PBE predicts that orthorhombic tungsten phosphide (+2.25% biaxial strain parallel to (001)) has a cell volume per atom of 15.1 Å³ per atom. Measurements on unstrained WP (Pnma) find a volume of 14.39 Å³/atom (diffraction).
r2SCAN gives K2TaNbO6 (Pmm2) a cell volume per atom of 12.8 Å³ per atom.
r2SCAN gives BeCd2S2Se (P3m1) a cell volume per atom of 22.7 Å³ per atom.
r2SCAN gives α′-NaV2O5 (initialized as orthorhombic Pmn2_1) a cell volume per atom of 12.1 Å³ per atom. As measured, NaV2O5 (Pmmn) has a volume of 12.12 Å³/atom (diffraction).
TPSS predicts that W2IrPt (Pmm2) has a cell volume per atom of 15.0 Å³ per atom.
PBE gives SnGeSi10 (Cm) (-2% biaxial strain parallel to (100)) a cell volume per atom of 21.0 Å³ per atom.
GFN1-xTB (tight binding) gives 1T-NbSe2 (P-3m1) (-2% biaxial strain in the (0001) plane) a cell volume per atom of 16.8 Å³ per atom. Experiment gives unstrained NbSe2 (P-6m2) a volume of 22.24 Å³/atom (diffraction).
r2SCAN predicts that Ge2Sb2S2Te3 (Cm) has a cell volume per atom of 30.1 Å³ per atom.
MACE-MPA-0 (machine-learned potential) predicts that C2Si3 (Cm) (-1.2% uniaxial strain parallel to [100]) has a cell volume per atom of 12.0 Å³ per atom.
PET-OMAD-S (machine-learned potential) predicts that beta-ruthenium tetraphosphide has a cell volume per atom of 15.3 Å³ per atom. As measured, RuP4 (P-1) has a volume of 15.44 Å³/atom (diffraction).
PBE predicts that Mg3Zn5O8 (Imm2) (-0.75% biaxial strain parallel to (010)) has a cell volume per atom of 12.8 Å³ per atom.
PBE+D3(BJ) predicts that CaSn2ZnO4 (I4mm) (+1% biaxial strain parallel to (001)) has a cell volume per atom of 17.7 Å³ per atom.